First-principles data

When LiCo2Rh (P4mm, no. 99) is calculated with r²SCAN, the highest magnetic moment on any atom is 2.24 Bohr magnetons, the magnetization is 1.12 T, the magnitude of the spin polarisation P at the Fermi energy is 55 % and the energy of the lowest non-ferromagnetic order relative to the ferromagnetic state is 38 meV per magnetic atom.

We ran r²SCAN on Mn2FeCo (P4mm, no. 99) and found that its mean atomic volume is 12.3 A^3/atom.

We ran r2SCAN+rVV10 on YZrAsS5 (P6_3mc, no. 186) and found that its formation energy is -1.37 eV per atom.

When YRhTiO5 (C2/c, no. 15) is calculated with r²SCAN, the volumetric mass density is 5.35 g cm⁻³, the formation energy with respect to competing phases is 143 meV per atom and the atomisation energy per atom is 6.21 eV per atom.

When the (0001) surface of Co7H (R-3m) (another cut) is calculated with r²SCAN, the surface energy σ is 1.24 J/m2.

We ran r2SCAN+rVV10 on Cu7P (Fm-3m, no. 225) (NSP calculation) and found that its mean atomic volume is 11.4 A^3/atom.

When LaYNi2Te5 (C2, no. 5) is calculated with r2SCAN+rVV10, the mean atomic volume is 26.6 A^3/atom.

We ran r2SCAN+rVV10 on Sb2SiSe7 (P2_1, no. 4) and found that its mean atomic volume is 28.7 A^3/atom.

We ran r2SCAN+rVV10 on B2O3 (Fdd2, no. 43) and found that its mean atomic volume is 12.7 A^3/atom. Measurements on B2O3 (P3121) find a volume of 9.05 Å³/atom (diffraction).

We ran r2SCAN+U on Cu3Ti2Ru2O12 (Pn-3, no. 201) and found that its bulk elastic modulus is 230 GPa.

When alpha-PbO2-type TiO2 (NSP calculation) is calculated with r²SCAN, the volumetric mass density is 4.33 g cm⁻³ and the atomisation energy per atom is 6.77 eV per atom. As measured, TiO2 (phase not stated) has a cohesive energy of 436 kcal/mol (298 K). As measured, TiO2 (srilankite, Pbcn) has a density of 4.39 g/cm³.

When Cs2MgFe(CN)6 (Fm-3m, no. 225) is calculated with r²SCAN, the formation energy is -0.41 eV per atom.

When CuFeHf2O6 (P2_1/c, no. 14) is calculated with PET-OMat, harmonic, on a structure that the potential relaxed and DFT didn't, the frequency of the softest zone-centre optic mode with a machine-learning interatomic potential (negative when imaginary) is 16 1/cm, the ω_max(Γ) (MLIP, no LO-TO splitting) is 773 1/cm, the minimum phonon frequency over cell-doubling q-points with a machine-learned interatomic potential (negative values denote imaginary frequencies) is 5 1/cm, the most negative phonon frequency (MLIP, 0 if no imaginary modes) is 0 1/cm, the highest phonon frequency from a machine-learned interatomic potential is 773 1/cm and the mean phonon frequency ⟨ω⟩ (MLIP) is 338 1/cm.

When the (100) surface of Fr3KPt2BiSb3 (Pm) is calculated with r2SCAN+rVV10, the surface energy σ is 0.25 J/m2.

When WRh3As5 (P21/m) is calculated with r2SCAN+rVV10, the formation energy is -0.39 eV per atom.

When the (100) surface plane of SrO2 (Pa-3, no. 205) is calculated with r²SCAN, the surface energy σ is 0.57 J/m2.

When Fe3WO6 (Pa-3) is calculated with r2SCAN+U, the volumetric mass density is 5.89 g cm⁻³ and the formation energy with respect to competing phases is 34 meV per atom.

When the (221) surface plane of LaCo4Ru (Cmmm, no. 65) is calculated with r²SCAN, the surface energy σ is 1.85 J/m2.

When Ga3TiO6 (C2/m, no. 12) is calculated with r2SCAN+U, the formation energy is -2.43 eV per atom.

We ran r²SCAN on Nd2Tb4O8(O2) (P2/m) and found that its mean atomic volume is 14.1 A^3/atom.

When TiTa3N6 (C2/m, no. 12) is calculated with r²SCAN, the mean atomic volume is 12.1 A^3/atom.

We ran r2SCAN+U on NiPd2O3 (C2/m, no. 12) and found that its mean atomic volume is 11.6 A^3/atom.

When Na2Cd3S6 (C2, no. 5) is calculated with HSE, the theoretical E_gap is 1.66 eV.

We ran r²SCAN on Th3Mo2Os5 (R-3m, no. 166) and found that its magnetization M is 0.00 μB per atom.